formula, space group, system, functional, remark, result, measured
Co5Fe2Si, "Pbam, orthorhombic", (201) face, r²SCAN, -, ΔE_H2O* (r2SCAN) -0.58 eV; ΔE_NH3* (r2SCAN) -0.92 eV; H2O adsorption energy minus NH3 adsorption energy with the r2SCAN meta-GGA functional 0.34 eV, -
Al2Be2CaN4, "P4/m, tetragonal", -, HSE, -, theoretical minimum direct band gap 4.34 eV, -
NbOCl2, C2, -, r²SCAN+D4, -, bulk modulus B0 30 GPa, -
AlLaSrGeO6, "P4mm, tetragonal", (110) face, GGA-PBEsol, -, surface energy 1.46 J/m^2, -
K15In7Ir8O30, Cm, -, r²SCAN, -, net magnetization 0.00 μ_B/atom, -
Al4Pt2Ir4NbTa5Sb2, "C2, monoclinic", -, r²SCAN, -, formation enthalpy -0.73 eV/atom, -
Al3ScCaO7, "Cc, monoclinic", -, "HSE06 with spin-orbit coupling where it matters, at 300 K", -, electron density-of-states effective mass (HSE06) 0.49 m_0, -
TiTh2N4, "Cmce, orthorhombic", -, r²SCAN, -, cell volume per atom 13.9 A^3/atom, -
Ba24NaN8F23, "Cm, monoclinic", -, r²SCANh, -, formation enthalpy -2.76 eV/atom, -
AlBiO4, "Cmmm, orthorhombic", -, r²SCAN+rVV10, -, net magnetization 0.00 μ_B/atom, -
CdMg3Te4, "P-43m, cubic", -, r²SCAN+rVV10, -, net magnetization 0.00 μ_B/atom, -
In2CaI4, "Pnma, orthorhombic", -, r²SCAN, -, density ρ 4.61 g/cm³; energy relative to the most stable decomposition products 13 meV atom⁻¹; cohesion energy 2.80 eV/atom, -
ZrCrO5, "Pnma, orthorhombic", -, HSE, -, theoretical band gap 2.87 eV, -
LiCaZnSiC6, P-3m1, -, r²SCAN, -, formation enthalpy -0.19 eV/atom, -
CuYBaTe2Se, "Cmcm, orthorhombic", "neutral missing tellurium atom (VTe), Te-rich limit", r²SCAN+rVV10, -, formation energy E_f 3.53 eV, -
Zn3Hg3Se4S2, "I-42d, tetragonal", (105) face, r²SCAN, perhaps lowered by a distortion, surface energy 0.39 J/m^2, -
Hg2GeTe2Se2, "C2, monoclinic", (110) face, r²SCAN+rVV10, may be polar, surface energy 0.42 J/m^2, -
PtFe3, "Pm-3n, cubic", -, BEEF-vdW, -, cell volume per atom 13.5 A^3/atom, PtFe3 (Pm-3m): volume 14.49 Å³/atom (diffraction)
ZnSO4, Pna21, -, DD-r²SCANH with spin-orbit coupling, -, theoretical band gap 8.68 eV, -
ZrHf2CN2, "C2/c, monoclinic", -, r²SCAN, -, bulk modulus B0 261 GPa, -
V2TiLiF15, "R3c, rhombohedral", -, r²SCAN+U+rVV10, -, modulus of rigidity 20 GPa; Young's modulus E 47 GPa, -
ZnCd2Se2S, "Cmc2_1, orthorhombic", -, HSE06+D3, -, theoretical band gap 2.09 eV, -
CaSi4O9, "P-1, triclinic", -, r²SCAN, -, bulk modulus B0 41 GPa, -
Ac2AgS, Cmcm, (010) surface, r²SCAN+rVV10, -, surface energy 0.76 J/m^2, -
La3Rh2O7, Cmc21, -, r²SCAN, -, density ρ 7.34 g/cm³; energy relative to the most stable decomposition products 99 meV atom⁻¹; cohesion energy 6.13 eV/atom; density of states at the Fermi level 0.13 per eV per atom, -
Ag2Mg29GeO32, Cmmm, -, r²SCAN, -, density ρ 4.06 g/cm³; energy relative to the most stable decomposition products 81 meV atom⁻¹; cohesion energy 5.06 eV/atom, -
ReSrO4, "Cmcm, orthorhombic", pH: 7, "a Pourbaix diagram (r²SCAN, with tabulated energies of ions and oxides)", -, "ΔG_pbx (pH 7, 0 V) 0.48 eV/atom; fraction of non-O, non-H atoms dissolved or released as gas at pH 7 and 0 V 50 %; V(O-containing solid products)/V(parent) at pH 7, E = 0 V 0.0", -
Hf4O5, "I4/m, tetragonal", -, r²SCAN, -, formation enthalpy -2.67 eV/atom, -
GaSbS3, "Cmc2_1, orthorhombic", -, rev-vdW-DF2, -, formation enthalpy -0.47 eV/atom, -
MnZnF4, "P2_1/c, monoclinic", -, r²SCAN+U, -, theoretical minimum direct band gap 3.28 eV, -
Ag3LaCa, "Cmcm, orthorhombic", -, r²SCAN, -, modulus of rigidity 15 GPa; Young's modulus E 41 GPa, -
TiZr2Pb3O12, "P2/c, monoclinic", -, HSE, -, theoretical minimum direct band gap 1.90 eV, -